When orthorhombic magnesium antimonide (Fdd2) is calculated with r²SCAN+rVV10, the calculated spin-orbit-corrected direct band-gap energy is 0.91 eV. We ran DFT-r2SCAN on Mg2TiSnO6 (R3) and found that its calculated spin-orbit-corrected direct band-gap energy is 3.80 eV. When orthorhombic IrBiCa2O8 (Cmmm) is calculated with DFT-r2SCAN, the calculated spin-orbit-corrected direct band-gap energy is 0.66 eV. We ran DFT-r2SCAN on AuO (I41/a) and found that its calculated spin-orbit-corrected direct band-gap energy is 0.75 eV. We ran DFT-r2SCAN on monoclinic RaNaBO3 (C2/m) and found that its calculated spin-orbit-corrected direct band-gap energy is 4.26 eV. We ran r²SCAN+rVV10 on tetragonal SrLi2SiTe4 (I-42m) and found that its calculated spin-orbit-corrected direct band-gap energy is 0.86 eV. When monoclinic HgCsI3 (C2/m) is calculated with r²SCAN+rVV10, the calculated spin-orbit-corrected direct band-gap energy is 1.95 eV. We ran r²SCAN+rVV10 on trigonal FeSn2C6N6 (P-3) and found that its calculated spin-orbit-corrected direct band-gap energy is 3.83 eV. We ran r²SCAN+rVV10 on monoclinic Na8Sb2S (C2/m) and found that its calculated spin-orbit-corrected direct band-gap energy is 0.85 eV. We ran r²SCAN+rVV10 on monoclinic C4H10Cl4HfSe2 (P21) and found that its calculated spin-orbit-corrected direct band-gap energy is 3.72 eV. When orthorhombic ThAgKS3 (Cmcm) is calculated with r²SCAN+rVV10, the calculated spin-orbit-corrected direct band-gap energy is 2.85 eV. When PtS2 (P21/c) is calculated with r²SCAN+rVV10, the calculated spin-orbit-corrected direct band-gap energy is 1.66 eV. When monoclinic YNa3Sb2Te6 (C2/m) is calculated with r²SCAN+rVV10, the calculated spin-orbit-corrected direct band-gap energy is 1.61 eV. We ran DFT-r2SCAN on Cs2CuAuH6 (I4/mmm) and found that its calculated spin-orbit-corrected direct band-gap energy is 2.34 eV. We ran r²SCAN+rVV10 on AcPS (Pnma) and found that its calculated spin-orbit-corrected direct band-gap energy is 0.78 eV. We ran DFT-r2SCAN on monoclinic TaIrSr2O6 (C2/m) and found that its calculated spin-orbit-corrected direct band-gap energy is 1.81 eV. When ZnRe2O8·4H2O (P-1) is calculated with r²SCAN+rVV10, the calculated spin-orbit-corrected direct band-gap energy is 4.10 eV. In experiments on MgTe (F-43m), the band gap is 3.6 eV. We ran r²SCAN+rVV10 on tetragonal magnesium telluride (I4/m) and found that its calculated spin-orbit-corrected direct band-gap energy is 2.88 eV. In experiments on SnGa4Se7 (Pc), the band gap is 2.55 eV (monoclinic, single crystal). We ran r²SCAN+rVV10 on monoclinic SnGa4Se7 (Pc) and found that its calculated spin-orbit-corrected direct band-gap energy is 2.15 eV. We ran r²SCAN+rVV10 on monoclinic SnInPbBr5 (C2/c) and found that its calculated spin-orbit-corrected direct band-gap energy is 2.00 eV. We ran r²SCAN+rVV10 on monoclinic MgRbSbS3 (P21/m) and found that its calculated spin-orbit-corrected direct band-gap energy is 2.08 eV. When Ca8As5I (I-4) is calculated with r²SCAN+rVV10, the calculated spin-orbit-corrected direct band-gap energy is 1.88 eV. When Nb3SeI3Cl4 (P3m1) is calculated with r²SCAN+rVV10, the calculated spin-orbit-corrected direct band-gap energy is 0.94 eV. We ran r²SCAN+rVV10 on tetragonal Ga4GeSb2Se (I-42m) and found that its calculated spin-orbit-corrected direct band-gap energy is 0.19 eV. We ran r²SCAN+rVV10 on triclinic C15H12CuIN2O (P-1) and found that its calculated spin-orbit-corrected direct band-gap energy is 0.54 eV. Measurements on CoSbS (Pbca) find a band gap of 0.69 eV (polycrystal, Arrhenius slope of the intrinsic resistivity above 700 K). When orthorhombic cobalt antimony sulfide (Pca21) is calculated with DFT-r2SCAN, the calculated spin-orbit-corrected direct band-gap energy is 0.80 eV. We ran DFT-r2SCAN on orthorhombic In3TlF10 (Pmma) and found that its calculated spin-orbit-corrected direct band-gap energy is 4.27 eV. We ran DFT-r2SCAN on trigonal Rh2ScAc3O9 (P-3m1) and found that its calculated spin-orbit-corrected direct band-gap energy is 1.41 eV. When tetragonal BiLaO2Cl2 (P4mm) is calculated with DFT-r2SCAN, the calculated spin-orbit-corrected direct band-gap energy is 2.81 eV. When Ba3La2UN6 (C2/m) is calculated with DFT-r2SCAN, the calculated spin-orbit-corrected direct band-gap energy is 0.32 eV. We ran r²SCAN+rVV10 on cubic CdPbRb2Br6 (Fm-3m) and found that its calculated spin-orbit-corrected direct band-gap energy is 2.85 eV. When La2BiH3 (C2/m) is calculated with DFT-r2SCAN, the calculated spin-orbit-corrected direct band-gap energy is 0.71 eV.